Simulation summary

- BaSn₂O₃ in Cmcm: r²SCAN shifted to the HSE06 gap computed onset–gap separation (E_onset − E_gap) 0.19 eV, direct absorption onset at α = 10 μm⁻¹ 2.65 eV, direct-transition absorption coefficient α(589 nm) 4.2 per μm, theoretical maximum power conversion efficiency of a 0.5 μm thick solar cell from direct absorption 25.9 %
- SrPtSi in P213: r2SCAN meta-GGA ⟨q_Bader⟩(Sr) 1.41 e, ⟨q_Bader⟩(Pt) -2.17 e, ⟨q_Bader⟩(Si) 0.76 e
- Fr₂CoCrS₄ in Fddd: r²SCAN+rVV10 principal component of the electric field gradient at the chromium site 1.94 ×10²¹ V/m², quadrupole asymmetry parameter for chromium 0.78, unsigned quadrupole coupling constant (QCC) of Cr 7.03 MHz, highest ν_NQR(Cr) 3.86 MHz, principal component of the electric field gradient at the sulfur site -4.30 ×10²¹ V/m², quadrupole asymmetry parameter for sulfur 0.26
- CrSe2 in P63/mmc: r²SCAN+rVV10 shifted to the HSE06 gap computed onset–gap separation (E_onset − E_gap) 0.34 eV, direct absorption onset at α = 10 μm⁻¹ 0.78 eV, direct-transition absorption coefficient α(589 nm) 23 per μm, theoretical maximum power conversion efficiency of a 0.5 μm thick solar cell from direct absorption 7.2 %
- Co4Zn5 in I4/mmm: r2SCAN meta-GGA interband contribution to ε2 at 3 eV 15, interband contribution to ε2 at 5 eV 10
- Sr₂LaCu₉ in R3̄m: r2SCAN meta-GGA absorption cross section per particle volume (C_abs/V) for a small sphere immersed in water, 400 to 700 nm 25 μm²/μm³, absorption cross section per particle volume (C_abs/V) for a small sphere immersed in water, 700 to 1350 nm 4.5 μm²/μm³
- Sr2ZnO2Br2 in I4/mmm: r²SCAN+rVV10 shifted to the HSE06 gap zero-frequency electronic refractive index 1.92, optical dielectric constant 3.69, RI at 589 nm 1.96, optical birefringence (λ → ∞) 0.027, Δn at 589 nm 0.030, Abbe value 37
- LaCu₂AlGe in P4/nmm: r2SCAN meta-GGA Al 3p electron count per atom (filled states) 2.4, centroid of the occupied Al 3p PDOS (EF = 0) -2.77 eV, Ge 4s electron count per atom (filled states) 1.4, centroid of the occupied Ge 4s PDOS (EF = 0) -8.69 eV, Ge 4p electron count per atom (filled states) 3.3, centroid of the occupied Ge 4p PDOS (EF = 0) -2.75 eV
- SrMnNb₂N₄ in Cmcm: r2SCAN meta-GGA Bader volume averaged over Sr sites 14.7 Å^3, Bader volume averaged over Mn sites 8.9 Å^3, Bader volume averaged over Nb sites 11.3 Å^3, Bader volume averaged over N sites 12.5 Å^3
- Mn₅Ge₃ in C2/c: r2SCAN meta-GGA magnetic moment per atom 2.1 μB/atom; vs experiment: Mn5Ge3 (P63/mcm): net moment = 1.62 μB/atom (on a bulk sample)
- C₁₄H₁₃CuN₅O₂ in P1̄: r²SCAN+rVV10 nearest-neighbour C–H distance 1.08 Å, dNN(N–N) 1.16 Å, nearest-neighbour C–N distance 1.29 Å, nearest-neighbour C–O distance 1.30 Å, dNN(C–C) 1.37 Å, nearest-neighbour Cu–N distance 1.92 Å
- Na₂AuAs in Cmcm: r2SCAN meta-GGA principal component of the electric field gradient at the sodium site -0.68 ×10²¹ V/m², quadrupole asymmetry parameter for sodium 0.37, unsigned quadrupole coupling constant (QCC) of Na 1.70 MHz, highest ν_NQR(Na) 0.870 MHz, principal component of the electric field gradient at the arsenic site -9.23 ×10²¹ V/m², quadrupole asymmetry parameter for arsenic 0.07